Computed values

MoMgCa₂O₆ [C2/m] by r2SCAN meta-GGA -> electronic permittivity 4.51, ionic permittivity 26.4, refractive index 2.12, birefringence 0.025, reflectance below the gap 0.129, electronic polarisability 14.9 Å³ per formula unit
SnZrO₄ [Cmmm] by r2SCAN meta-GGA -> mean on site force constant (Zr) 341 N/m, mean on site force constant (Sn) 393 N/m, mean on site force constant (O) 213 N/m
Mg(OH)F [Pnma], at 300 K by r2SCAN meta-GGA -> median speed (heat carriers along the best direction) 3.1 km/s, median lifetime (heat carriers along the best direction) 3.4 ps
CdCu₂O₄ [I4₁/amd], hole-type charge carriers by r²SCAN + SOC (remark: The undoped crystal's own electrons and holes change the coefficient by 10 μV/K or more up to 10¹⁹ per cm³ at 600 K and up to 10²⁰ at 900 K, and the second set's often at heavier doping and lower temperature too. Those values, of which some even have their sign reversed, hang on the gap, and on giving electrons and holes the same relaxation time. r2SCAN usually makes a gap too narrow. HSE06 gives these bands a gap of 2.40 eV) -> Seebeck coefficient at 300 K (doping 1e+18 per cm³) 774 μV/K, Seebeck coefficient at 300 K (doping 1e+19 per cm³) 576 μV/K, Seebeck coefficient at 300 K (doping 1e+20 per cm³) 381 μV/K, Seebeck coefficient at 300 K (doping 1e+21 per cm³) 202 μV/K
Al₈Fe₄Eu [I4/mmm] by r2SCAN meta-GGA -> highest mode slope 5.8 cm-1/GPa, highest mode Gruneisen parameter 1.62, least Gruneisen parameter of modes from 50 cm-1 0.78, bulk modulus 103 GPa
AlGaAg₂O₄ [P3̄m1] by r2SCAN meta-GGA (remark: without LO-TO splitting) -> top optical phonon 744 cm-1
Si₂Se [Cmcm], at 600 K by r²SCAN+rVV10 -> frequency below which heat is carried (50%) 91 cm-1, frequency below which heat is carried (90%) 195 cm-1
AgYSb₂ [P4/nmm] by r2SCAN meta-GGA -> resistivity rise at 300 K 0.35 % per K, resistivity at 77 K 4.5 μΩ cm, resistivity of 8nm wire along best of three axes at 300 K 43 μΩ cm, current weighted mean free path at 300 K 10 nm, Drude lifetime at 300 K 9.5 fs, electronic thermal conductivity by Wiedemann Franz at 300 K 30 W/(m K)
manganese(II) hexacyanoruthenate(II) [P3̄1m] by r2SCAN meta-GGA -> highest phonon frequency 2152 cm-1, mean phonon frequency 552 cm-1, Debye temperature of the mean phonon frequency 1058 K, widest phonon gap 1439 cm-1, zero point energy 102.6 meV/atom, isochoric specific heat at 298 K 0.711 J/(g K)
OsMg₂H₆ [Fm3̄m] by r2SCAN meta-GGA -> volume 8.2 Å³/atom
niobium dioxide [P2₁/c], at 300 K by r2SCAN meta-GGA -> median free path (heat carriers) 28 nm, median speed (heat carriers) 3.5 km/s, median lifetime (heat carriers) 7.6 ps
VNbO₄ [C2] by r²SCAN+U (remark: may be too low, without LO-TO splitting) -> highest phonon frequency 881 cm-1
tricadmium silicate [P4/nmm] by r²SCAN + SOC -> undoped Seebeck coefficient (a, 900 K) -620 μV/K, undoped Seebeck coefficient (c, 900 K) -706 μV/K
SrCd2As2 [P-3m1] by r²SCAN+rVV10 -> rms displacement along one axis at 298 K (Sr) 0.100 Å, rms displacement along one axis at 298 K (Cd) 0.110 Å, rms displacement along one axis at 298 K (As) 0.095 Å
niobium diphosphide [C2/m] by r2SCAN meta-GGA -> rms displacement at 298 K (Nb, a) 0.050 Å, rms displacement at 298 K (Nb, b) 0.051 Å, rms displacement at 298 K (Nb, c) 0.052 Å, rms displacement at 298 K (P, a) 0.063 Å, rms displacement at 298 K (P, b) 0.069 Å, rms displacement at 298 K (P, c) 0.064 Å
Ca2ZnN2 [I4/mmm], holes by r²SCAN + SOC (remark: The undoped crystal's own electrons and holes change the coefficient by 10 μV/K or more up to 10¹⁹ per cm³ at 900 K, and the second set's often at heavier doping and lower temperature too. Those values hang on the gap, and on giving electrons and holes the same relaxation time. r2SCAN usually makes a gap too narrow. HSE06 gives these bands a gap of 1.63 eV) -> highest power factor over relaxation time (300 K) 13 ×10¹⁰ W/(m K² s), highest power factor over relaxation time (600 K) 32 ×10¹⁰ W/(m K² s), highest power factor over relaxation time (900 K) 48 ×10¹⁰ W/(m K² s)
BaSrZnAs2 [Cmc21] by r2SCAN meta-GGA (remark: signs depend on the cell's orientation) -> second-harmonic coefficient (d33) 21.4 pm/V, second-harmonic coefficient (d32) -13.2 pm/V, second-harmonic coefficient (d31) 7.06 pm/V
BaF₄ [P2₁/m] by r2SCAN meta-GGA -> electronic permittivity 3.99, ionic permittivity 13.4, refractive index 2.00, birefringence 1.226, reflectance below the gap 0.111, electronic polarisability 8.37 Å³ per formula unit
PtSi₃As₂ [P1], conduction electrons by r²SCAN + SOC (remark: The undoped crystal's own electrons and holes change the coefficient by 10 μV/K or more up to 10¹⁸ per cm³ at 600 K and up to 10¹⁹ at 900 K, and the second set's often at heavier doping and lower temperature too. Those values hang on the gap, and on giving electrons and holes the same relaxation time. r2SCAN usually makes a gap too narrow. HSE06 gives these bands a gap of 0.76 eV) -> Seebeck coefficient at 900 K (doping 1e+18 per cm³) -181 μV/K, Seebeck coefficient at 900 K (doping 1e+19 per cm³) -344 μV/K, Seebeck coefficient at 900 K (doping 1e+20 per cm³) -233 μV/K, Seebeck coefficient at 900 K (doping 1e+21 per cm³) -81 μV/K
type-II clathrate germanium, at 300 K by r2SCAN meta-GGA -> frequency below which heat is carried (50%) 38 cm-1, frequency below which heat is carried (90%) 86 cm-1
calcium metavanadate [C2/m] by r2SCAN meta-GGA -> volume 12.3 Å³/atom
calcium nitride hydride [Fd3̄m], conduction electrons by r²SCAN + SOC -> highest power factor over relaxation time (300 K) 6.5 ×10¹⁰ W/(m K² s), highest power factor over relaxation time (600 K) 19 ×10¹⁰ W/(m K² s), highest power factor over relaxation time (900 K) 31 ×10¹⁰ W/(m K² s)
zinc metatitanate [Cmc2₁] by r2SCAN meta-GGA -> Frohlich coupling (hole) 3.7, Frohlich coupling (electron) 5.2
Ba2CaMgAl2F14 [C2/c] by r2SCAN meta-GGA -> rms displacement along one axis at 0 K (Ba) 0.039 Å, rms displacement along one axis at 0 K (Ca) 0.048 Å, rms displacement along one axis at 0 K (Mg) 0.050 Å, rms displacement along one axis at 0 K (Al) 0.045 Å, rms displacement along one axis at 0 K (F) 0.062 Å
K4MnBr6 [R-3c] by r²SCAN+U+rVV10 -> rms displacement at 298 K (K, c) 0.162 Å, rms displacement at 298 K (K, perpendicular to c) 0.174 Å, rms displacement at 298 K (Mn, c) 0.127 Å, rms displacement at 298 K (Mn, perpendicular to c) 0.132 Å, rms displacement at 298 K (Br, c) 0.147 Å, rms displacement at 298 K (Br, perpendicular to c) 0.151 Å
RbCaH3 [Pm-3m] by r2SCAN meta-GGA -> electron Frohlich coupling 2.29, electron polaron binding 198 meV, electron polaron mass 0.82 m_e, hole Frohlich coupling 4.88, hole polaron binding 440 meV, hole polaron mass 11 m_e
Sc₄Ba₃O₉ [R3̄m], hole-type charge carriers by HSE06 + SOC -> highest power factor over relaxation time (300 K) 6.8 ×10¹⁰ W/(m K² s), highest power factor over relaxation time (600 K) 21 ×10¹⁰ W/(m K² s), highest power factor over relaxation time (900 K) 33 ×10¹⁰ W/(m K² s)
YNbN2 [P63/mmc], at 600 K by r2SCAN meta-GGA -> lattice thermal conductivity (a) 39 W/(m K), lattice thermal conductivity (b) 39 W/(m K), lattice thermal conductivity (c) 24 W/(m K)
T′-phase samarium cuprate by r²SCAN and HSE06 -> electronic permittivity 4.66, ionic permittivity 12.0, refractive index 2.16, birefringence 0.270, reflectance below the gap 0.135, electronic polarisability 12.0 Å³ per formula unit; vs measured: electronic permittivity 6.5 (single crystal, in the basal plane, 300 K, infrared reflectance)
Cu3AsO4 [I-42m], holes by r²SCAN + SOC (remark: The undoped crystal's own electrons and holes change the coefficient by 10 μV/K or more up to 10²¹ per cm³ at 300 K, up to 10²¹ at 600 K and up to 10²¹ at 900 K, and the second set's often at heavier doping and lower temperature too. Those values, of which some even have their sign reversed, hang on the overlap, and on giving electrons and holes the same relaxation time. r2SCAN can close a real gap. HSE06 gives these bands a gap of 0.39 eV) -> highest power factor over relaxation time (300 K) 0.42 ×10¹⁰ W/(m K² s)
Ta(NH3)3F5 [P21/c] by r²SCAN and r²SCAN+rVV10 -> electronic permittivity 2.48, ionic permittivity 2.24, refractive index 1.57, birefringence 0.034, reflectance below the gap 0.050, electronic polarisability 11.5 Å³ per formula unit
Re₂BiO₆ [C2/c] by r²SCAN + SOC (remark: The undoped crystal's own electrons and holes change the coefficient by 10 μV/K or more up to 10²¹ per cm³ at 300 K, up to 10²¹ at 600 K and up to 10²¹ at 900 K, and the second set's often at heavier doping and lower temperature too. Those values, of which some even have their sign reversed, hang on the overlap, and on giving electrons and holes the same relaxation time. r2SCAN can close a real gap. HSE06 gives these bands no gap) -> undoped conductivity over relaxation time (third, 300 K) 12 ×10¹⁸ per Ω m s, undoped conductivity over relaxation time (third, 600 K) 11 ×10¹⁸ per Ω m s, undoped conductivity over relaxation time (third, 900 K) 11 ×10¹⁸ per Ω m s